{"compound": "TiTa3O8", "space_group": "P2/m", "method": "PET-OMat-S (machine-learned potential)", "volume [Å³/atom]": 12}
{"compound": "AlGa2InO6", "space_group": "R3, no. 146", "method": "SevenNet-0 (machine-learned potential)", "volume [Å³/atom]": 10}
{"compound": "CaCo2S4", "space_group": "Fd-3m", "method": "SCAN", "volume [Å³/atom]": 18}
{"compound": "Ni2RuSi3", "space_group": "P-4m2, no. 115", "method": "PBEsol", "volume [Å³/atom]": 13}
{"compound": "ZnMg3S4", "space_group": "P-43m, no. 215", "method": "r2SCAN", "volume [Å³/atom]": 22}
{"compound": "sphalerite (zinc monosulfide)", "method": "Stillinger-Weber (force field)", "volume [Å³/atom]": 20, "expt.": "volume = 20.51 Å³/atom (diffraction)"}
{"compound": "Ga2In4AsP2Sb3", "space_group": "P1, no. 1", "method": "LDA", "volume [Å³/atom]": 27}
{"compound": "PdIn2Cu3Ag3Co3", "space_group": "P3m1, no. 156", "method": "PBEsol", "volume [Å³/atom]": 16}
{"compound": "CaSrPBr", "space_group": "P4/mmm, no. 123", "method": "SevenNet-l3i5 (machine-learned potential)", "volume [Å³/atom]": 29}
{"compound": "Ga2In3P3As2", "space_group": "Cm, no. 8", "method": "GFN1-xTB (tight binding)", "volume [Å³/atom]": 25}
{"compound": "W3Ta2Ti", "space_group": "P2/m, no. 10", "method": "PBE", "volume [Å³/atom]": 17}
{"compound": "KLaSn2O6", "space_group": "P4/mmm", "method": "SevenNet-0 (machine-learned potential)", "volume [Å³/atom]": 14}